DFT results

When La2Mn2O7Rb (space group I4/mmm) is calculated with r2SCAN+U (remark: the magnetic order is undecided), the largest site-resolved magnetic moment is 3.11 μB, the saturation magnetic polarisation Js is 0.53 T, the abs((N_↑ − N_↓)/(N_↑ + N_↓)) at EF is 100 % and the energy of the lowest non-ferromagnetic order relative to the ferromagnetic state is 1 meV per magnetic atom. We ran r2SCAN+rVV10 on Ag6(TeO6)(O2) (space group P-1) and found that its largest site-resolved magnetic moment is 0.54 μB, its saturation magnetic polarisation Js is 0.00 T and its energy of the lowest non-ferromagnetic order relative to the ferromagnetic state is -2 meV per magnetic atom. We ran r2SCAN+rVV10 on CaNi5 (space group P6/mmm) and found that its largest site-resolved magnetic moment is 0.62 μB, its saturation magnetic polarisation Js is 0.38 T, its abs((N_↑ − N_↓)/(N_↑ + N_↓)) at EF is 69 % and its energy of the lowest non-ferromagnetic order relative to the ferromagnetic state is 30 meV per magnetic atom. When K3MoO4 (space group Pmn2_1) is calculated with r2SCANh (remark: the magnetic order is undecided), the largest site-resolved magnetic moment is 0.36 μB, the saturation magnetic polarisation Js is 0.00 T and the energy of the lowest non-ferromagnetic order relative to the ferromagnetic state is 0.0 meV per magnetic atom. When Fe3Ni13 (space group P4/mmm) is calculated with r²SCAN, the largest site-resolved magnetic moment is 3.18 μB, the saturation magnetic polarisation Js is 1.26 T, the abs((N_↑ − N_↓)/(N_↑ + N_↓)) at EF is 63 % and the energy of the lowest non-ferromagnetic order relative to the ferromagnetic state is 17 meV per magnetic atom. We ran r²SCAN on CoNiU (space group Imma) and found that its largest site-resolved magnetic moment is 1.46 μB, its saturation magnetic polarisation Js is 0.00 T, its abs((N_↑ − N_↓)/(N_↑ + N_↓)) at EF is 0.00 % and its energy of the lowest non-ferromagnetic order relative to the ferromagnetic state is -4 meV per magnetic atom. When Ba2LaCu3O7 (space group Pmmm) is calculated with r²SCAN, the largest site-resolved magnetic moment is 0.43 μB, the saturation magnetic polarisation Js is 0.00 T, the abs((N_↑ − N_↓)/(N_↑ + N_↓)) at EF is 0.00 % and the energy of the lowest non-ferromagnetic order relative to the ferromagnetic state is -27.9 meV per magnetic atom. We ran r2SCAN+U on Ba2CrO4 (space group P21/c) (remark: the magnetic order is undecided) and found that its largest site-resolved magnetic moment is 1.48 μB. Experiment gives FeSi (phase not stated) a saturation moment per atom of 0.1 μB (5 K, disordered alloy, per Fe atom, magnetisation measurements). When epsilon-FeSi (space group P213) is calculated with r²SCAN (remark: the magnetic order is undecided), the largest site-resolved magnetic moment is 1.50 μB, the saturation magnetic polarisation Js is 0.00 T, the abs((N_↑ − N_↓)/(N_↑ + N_↓)) at EF is 0.00 % and the energy of the lowest non-ferromagnetic order relative to the ferromagnetic state is -2 meV per magnetic atom. We ran r2SCAN+U on F8Fe3Li2 (space group P4_332) and found that its largest site-resolved magnetic moment is 3.47 μB, its saturation magnetic polarisation Js is 0.90 T and its energy of the lowest non-ferromagnetic order relative to the ferromagnetic state is 1 meV per magnetic atom. When GeNiO6Te (space group P-31c) is calculated with r2SCAN+U, the largest site-resolved magnetic moment is 1.76 μB, the saturation magnetic polarisation Js is 0.00 T and the energy of the lowest non-ferromagnetic order relative to the ferromagnetic state is -6 meV per magnetic atom. We ran r²SCAN on CrFeSi2 (space group P2_1) (remark: the magnetic order is undecided) and found that its largest site-resolved magnetic moment is 1.50 μB, its saturation magnetic polarisation Js is 0.00 T, its abs((N_↑ − N_↓)/(N_↑ + N_↓)) at EF is 0.00 % and its energy of the lowest non-ferromagnetic order relative to the ferromagnetic state is -1 meV per magnetic atom. When MnCu4Sn (F-43m) is measured, the ordered moment is 4.7 μB (for Mn, at 22 K, by neutron diffraction). We ran r²SCAN on MnCu4Sn (space group F-43m) and found that its largest site-resolved magnetic moment is 4.25 μB, its saturation magnetic polarisation Js is 0.00 T, its abs((N_↑ − N_↓)/(N_↑ + N_↓)) at EF is 0.00 % and its energy of the lowest non-ferromagnetic order relative to the ferromagnetic state is -60 meV per magnetic atom. When FeSb2Y6 (space group P-62m) is calculated with r2SCAN+rVV10, the largest site-resolved magnetic moment is 2.73 μB, the saturation magnetic polarisation Js is 0.03 T, the abs((N_↑ − N_↓)/(N_↑ + N_↓)) at EF is 6 % and the energy of the lowest non-ferromagnetic order relative to the ferromagnetic state is 56 meV per magnetic atom. When Cr2Li5O10V3 (space group P-1) is calculated with r2SCAN+U, the largest site-resolved magnetic moment is 2.34 μB, the saturation magnetic polarisation Js is 0.00 T and the energy of the lowest non-ferromagnetic order relative to the ferromagnetic state is -59 meV per magnetic atom. We ran r²SCAN on CoScSi (space group Pnma) and found that its largest site-resolved magnetic moment is 0.62 μB, its saturation magnetic polarisation Js is 0.00 T, its abs((N_↑ − N_↓)/(N_↑ + N_↓)) at EF is 0.00 % and its energy of the lowest non-ferromagnetic order relative to the ferromagnetic state is -8 meV per magnetic atom. When Cr2K2MnS6 (space group Cm) is calculated with r²SCAN (remark: the magnetic order is undecided), the largest site-resolved magnetic moment is 3.16 μB, the saturation magnetic polarisation Js is 0.44 T and the energy of the lowest non-ferromagnetic order relative to the ferromagnetic state is 0.0 meV per magnetic atom. When Cd2Mn3O8 (space group C2/m) is calculated with r²SCAN, the largest site-resolved magnetic moment is 2.54 μB, the saturation magnetic polarisation Js is 0.00 T and the energy of the lowest non-ferromagnetic order relative to the ferromagnetic state is -2 meV per magnetic atom. When L21 Co2GeZn is calculated with r²SCAN, the largest site-resolved magnetic moment is 0.76 μB, the saturation magnetic polarisation Js is 0.00 T, the abs((N_↑ − N_↓)/(N_↑ + N_↓)) at EF is 0.00 % and the energy of the lowest non-ferromagnetic order relative to the ferromagnetic state is -33 meV per magnetic atom. We ran r2SCANh on Bi2NiO6 (space group P4_2/mnm) (remark: the magnetic order is undecided) and found that its largest site-resolved magnetic moment is 1.68 μB and its saturation magnetic polarisation Js is 0.00 T. We ran r²SCAN on ZnCr2O4 (space group Fd-3m) and found that its largest site-resolved magnetic moment is 2.40 μB, its saturation magnetic polarisation Js is 0.00 T and its energy of the lowest non-ferromagnetic order relative to the ferromagnetic state is -39 meV per magnetic atom. When Sc6Ni16Si7 (space group Fm-3m) is calculated with r²SCAN (remark: the magnetic order is undecided), the largest site-resolved magnetic moment is 0.04 μB, the saturation magnetic polarisation Js is 0.03 T, the abs((N_↑ − N_↓)/(N_↑ + N_↓)) at EF is 3 % and the energy of the lowest non-ferromagnetic order relative to the ferromagnetic state is 3 meV per magnetic atom. We ran r²SCAN on BFeSi (space group Cmcm) and found that its largest site-resolved magnetic moment is 2.49 μB, its saturation magnetic polarisation Js is 0.96 T, its abs((N_↑ − N_↓)/(N_↑ + N_↓)) at EF is 28 % and its energy of the lowest non-ferromagnetic order relative to the ferromagnetic state is 86 meV per magnetic atom. We ran r2SCAN+rVV10 on AgMg3Se4 (space group I-42m) (remark: the magnetic order is undecided) and found that its largest site-resolved magnetic moment is 0.13 μB, its saturation magnetic polarisation Js is 0.04 T and its abs((N_↑ − N_↓)/(N_↑ + N_↓)) at EF is 14 %.